Experimentally, Si3N4 (c (cubic), Fd-3m) has a band gap of 4.8 eV. With revPBE+D3(BJ), we obtain for willemite-II Si3N4 a calculated smallest direct gap of 4.323 eV.
Measurements on AlP (F-43m) find a smallest direct gap of 3.62 eV (experimental value from Madelung's handbook). With GW (G0W0 from LDA), we obtain for zinc-blende AlP a calculated smallest direct gap of 3.973 eV.
Calculations on SnAsBr (P3m1, No. 156) with TPSS yield a calculated smallest direct gap of 0.981 eV.
With PBE0@PBE, we obtain for rubidium tin oxide (Rb2SnO2) (P212121, No. 19) ((001) biaxial strain, ε∥ = -1.5%, ε⊥ = 0) a calculated smallest direct gap of 3.860 eV.
With HSE06@PBE, we obtain for Ga2AlP3 (I-4m2) (+0.75% biaxial strain in the (001) plane) a calculated smallest direct gap of 2.383 eV.
With GGA-PBE, we obtain for SnGeTe2 (R-3m, No. 166) (biaxially strained by +1.2% in the (0001) plane) (remark: doubtful: the gap is so narrow that the bands may be crossed or inverted) a calculated smallest direct gap of 0.187 eV.
With GGA-PBEsol, we obtain for RbNaH2O2 (Pm, No. 6) (ε_[001] = -1%, uniaxial) a calculated smallest direct gap of 2.576 eV.
In experiments on YTaO4 (C2/c) at ambient pressure, the band gap is 5.0 eV (transmittance). With GW (G0W0 from LDA), we obtain for yttrium tantalum oxide (YTaO4) (P-4m2, No. 115) (under 6 GPa) a calculated smallest direct gap of 4.479 eV.